Crystal & Symmetry & System & experimental value & Functional & Remark & Result \\
\hline
MgCd7S5Se3 & P3m1 & - & - & DFT-PBEsol & - & volume 25.8 Å³/atom \\
Hf2WCo3AlGe2 & Pm & - & - & DFT-HSE06 & doubtful: it includes the strain energy of another functional's geometry & formation energy -0.17 eV/atom \\
ilmenite CdSnO3 & R-3 & uniaxial [1-100] strain of +2.4% & - & PET-MAD-S 1.6 (machine-learned potential) & - & energy relative to the unstrained cell 4.060 meV/atom; uniaxial stress, positive in tension 4.188 GPa \\
CO2 & R-3c & at 1 GPa & CO2 (solid, Pa-3) at ambient pressure: density = 1.6 g/cm³ & HSE06+D3 & - & lattice constant a 9.739 Å; lattice constant c 12.02 Å; density 1.776 g/cm³; mean distance to the nearest neighbour 1.161 Å \\
Pb2Cd3SeTe4 & I4mm & - & - & DFT-PBEsol & - & volume 28.8 Å³/atom \\
Ti15In6Bi2As & Fmmm & - & - & DFT-PBEsol & - & formation energy -0.26 eV/atom \\
AgCd5 & I4/mcm & - & - & DFT-PBEsol & - & calculated band gap 0.00 eV \\
C2Cl16Si6 & P-1 & - & - & HSE06+D3 & doubtful & hole mass (harmonic mean over directions) 5.928 m_e \\
ScTi2Mn3 & P4/mmm & - & - & DFT-PBEsol & - & volume 13.8 Å³/atom \\
MgMnRh2 & Fm-3m & - & - & BLYP & not the ground state & formation energy -0.45 eV/atom \\
PtAgCu2Al6 & P3m1 & - & - & DFT-PBEsol & - & formation energy -0.34 eV/atom \\
wurtzite ZnTe & P63mc & - & volume = 27.59 Å³/atom (diffraction) & DFT-PBEsol & - & volume 28.0 Å³/atom \\
HfTaSe4 & P-3m1 & cell parameters taken from TaPtSe4 & - & v2-sregTM & - & density of states within about 0.2 eV of the Fermi level 0.413 states/eV per atom \\
C6H11NO2 & Pna21 & pressure: 2 GPa & - & DFT (LDA) & - & calculated smallest direct gap 4.562 eV \\
NiAu2 & C2/m & pressure: 16 GPa & - & DFT-PBEsol & - & lattice constant a 9.173 Å; lattice constant b 2.771 Å; lattice constant c 7.065 Å; density 18.19 g/cm³; mean distance to the nearest neighbour 2.501 Å; shortest distance from Ni to its first shell of neighbours 2.381 Å \\
PdSiTe & Pca21 & - & - & DFT-r2SCAN & - & formation energy -0.29 eV/atom \\